Q: What does r²SCAN+rVV10+SOC give for the (100) surface of TlCuF3 (I4/mcm) (11.9 Å film)?
A: The work function is 6.32 eV.

Q: What does HSE06 give for the Ca6O5F (010) surface (C2/m) (d_slab = 10.1 Å)?
A: The work function is 3.04 eV.

Q: What does HSEsol give for the (100) surface of CdIn2GeAs4 (I-42m) (15.1 Å film)?
A: The work function is 4.01 eV.

Q: What does HSE06 give for the CaPt2GeSi (100) surface (P4/nmm) (d_slab = 8.5 Å)?
A: The work function is 4.23 eV.

Q: What does r2SCAN give for the W2Co3Pt4 (110) surface (C2/m) (d_slab = 10.3 Å) (remark: doubtful)?
A: The work function is 4.49 eV.

Q: What does r2SCAN give for the Hf3Ti2In3 (10-10) surface (P63/mcm) (d_slab = 14.2 Å)?
A: The work function is 4.61 eV.

Task: estimate the PBEsol result for the pyrite PdSe2 (010) surface (d_slab = 15.0 Å).
Answer: work function 4.90 eV
In the lab, PdSe2 (puckered pentagonal layered, Pbca) shows a work function of 4.88 eV (film, 20 layers, Kelvin probe force microscopy).

Task: estimate the optB86b-vdW result for a neutral Te-on-Bi antisite in a sheet of SiBiTe3 (30-atom cell).
Answer: work function 4.39 eV